When a (111)-oriented slab of TiH2 (titanium hydride) (ca. 8 Å thick) is calculated with r²SCAN, the WF is 4.09 eV.
We ran PBEsol on phosphorus incorporated on the boron sublattice (P(B)) in cubic LaRh3B (Pm-3m) (1 of 8 replaced) and found that its energy of substitution is -0.57 eV.
We ran GLLB-SC on a (0001) film of Ga2O3 (about 9 Å thick, with Y for the outermost Ga) and found that its calculated Eg is 5.66 eV.
We ran r²SCAN on the (100) surface of HfZrN (Cmmm) (11.2 Å film) and found that its average nearest-neighbor distance is 2.217 Å, its film thickness measured between the outermost atomic centers is 10.27 Å and its min. internuclear distance is 2.142 Å.
When the (110) surface of alpha-SnS (Pnma) (3.8 Å film) is calculated with PBE, the E_vac − E_CBM is 4.22 eV. In the lab, SnS (Pnma) shows an electron affinity of 3.65 eV (single crystal, 300 K, XPS and IPES).
When the (11-20) surface of GaInAsSb (R3m) (4.4 Å film) is calculated with WC, the E_vac − E_CBM is 3.64 eV.
When cadmium incorporated on the lithium sublattice (Cd(Li)) in antifluorite lithium sulfide (Fm-3m) (1 of 32 replaced) is calculated with PBE, the lattice parameter a is 5.758 Å, the mean dopant–neighbour distance over the 4 closest atoms is 2.729 Å and the lattice volume change on a per-atom basis is 3.064 %.
We ran PBEsol on silicon incorporated on the gallium sublattice (Si(Ga)) in trigonal AlGaN2 (P3m1) (1 of 9 replaced) and found that its calculated largest eigenvalue gap in the neighborhood of the Fermi level is 2.860 eV and its calculated electronic gap between occupied and empty levels is 0.000 eV.
When YTaO4 (I-4m2) is calculated with revPBE, the ΔEf is -3.14 eV/atom. In experiments on YTaO4 (M' monoclinic, P2/c), the formation enthalpy is -2067 kJ/mol (powder, 298 K, oxide melt solution calorimetry with literature oxide enthalpies).
We ran PBEsol on gold incorporated on the cobalt sublattice (Au(Co)) in cobalt blue (CoAl2O4) (1 of 4 replaced) and found that its energy of substitution is 3.18 eV.
When orthorhombic GeSiO4 (Pmn21) is calculated with r²SCAN, the calculated Eg is 3.67 eV.
We ran PBEsol on monoclinic Pt6STe5 (Cm) and found that its D(E) averaged from about 0.4 eV below to about 0.4 eV above EF is 0.466 states/eV per atom.
We ran PBE on the (0 0 1) surface of monoclinic Ni3Cd2Sn2 (C2/m) (9.8 Å thick film) and found that its average nearest-neighbor distance is 2.565 Å, its film thickness measured between the outermost atomic centers is 8.251 Å and its min. internuclear distance is 2.475 Å.
We ran r2SCAN+rVV10 on the (0 1 0) surface of orthorhombic WMo2 (Cmmm) (6.6 Å thick film) (remark: doubtful: it includes the strain energy of another functional's geometry) and found that its surface energy per unit area is 3.67 J/m².
When the (1 0 0) surface of tetragonal CaPd2Si2 (I4/mmm) (6.2 Å thick film) is calculated with LDA, the surface energy per unit area is 1.54 J/m².
We ran MACE-MPA-0 (machine-learned potential) on monoclinic Pd2TeSe3 (P21) and found that its average volume per atom is 21.6 Å³/atom.
We ran PBE on the (0 1 0) surface of orthorhombic FeSb2 (iron diantimonide) (Pnnm) (16.3 Å thick film) and found that its net magnetization is 0.41 μB per atom.
We ran HSE06@PBE on molybdenum incorporated on the niobium sublattice (Mo(Nb)) in monoclinic BiNbO4 (bismuth niobate) (P2/c) (1 of 4 replaced) and found that its calculated largest eigenvalue gap in the neighborhood of the Fermi level is 1.330 eV, its calculated electronic gap between occupied and empty levels is 1.243 eV, its total spin magnetic moment of the cell is 1 μB and its highest spin magnetic moment among all atomic sites is 0.730 μB. Experiment gives undoped BiNbO4 (phase not stated) a band gap of 2.6 eV.
When fluorine incorporated on the oxygen sublattice (F(O)) in stishovite (silica) (P42/mnm) (1 of 16 replaced) is calculated with PBEsol, the lattice parameter a is 4.258 Å, the lattice constant c is 2.722 Å, the mean dopant–neighbour distance over the 3 closest atoms is 1.969 Å and the lattice volume change on a per-atom basis is 4.522 %.
When neutral sulfur on the molybdenum site (S(Mo)) in hexagonal TiMoS2Se2 (P-6m2) (24-atom supercell) is calculated with PBE+D3(BJ), the average outward displacement of the defect's nearest neighbors is 0.057 Å and the max. displacement of host atoms is 0.112 Å.
When tetragonal LaCu2Sn2 (P4/nmm) is calculated with PET-OMat-S (machine-learned potential), the average volume per atom is 21.7 Å³/atom. In the lab, LaCu2Sn2 (P4/nmm) shows a volume of 20.94 Å³/atom (diffraction).
When a neutral aluminum vacancy (V(Al)) (site 2 of 5) in orthorhombic Ti4PtAl7 (Pmmm) (24-atom supercell) is calculated with PBE, the D(E) averaged from about 0.4 eV below to about 0.4 eV above EF is 0.661 states/eV per atom.
When the (11-20) surface of rhombohedral Zn2AsBr (R3m) (10.1 Å thick film) is calculated with PET-OMAD-S (machine-learned potential), the surface energy per unit area is 0.22 J/m².
We ran PBE on a neutral Zr vacancy in HfZrSe4 (P-3m1) (24-atom cell) (remark: doubtful: the moment doesn't fit the electron count, so bands are partly filled on this k-mesh) and found that its calculated electronic gap between occupied and empty levels is 0.000 eV.